{"compound": "4H-ZnS", "space_group": "P6₃mc", "system": "(101̄0)-oriented surface, 16.7 Å film", "method": "r2SCAN meta-GGA", "electron affinity (EA) [eV]": 3.79, "experimental value": "ZnS (cubic, F-43m): electron affinity 3.9 eV (298 K)"}
{"compound": "B1 ZrC", "method": "DFT (PBEsol)", "atomic volume [A^3/atom]": 12.7, "experimental value": "volume 12.98 Å³/atom (298 K, diffraction)"}
{"compound": "rhombohedral BiI₃", "space_group": "R3̄", "system": "2D sheet, 1 layer", "method": "r2SCAN+rVV10", "VBM depth below vacuum [eV]": 6.74, "experimental value": "BiI3 (R-3): ionisation energy 6.3 eV (film, ultraviolet photoelectron spectroscopy)"}
{"compound": "MoS₂", "system": "neutral V_Mo in a sheet, 36-atom cell", "method": "HSE06@PBE", "calculated energy gap between occupied and unoccupied states [eV]": 0.893}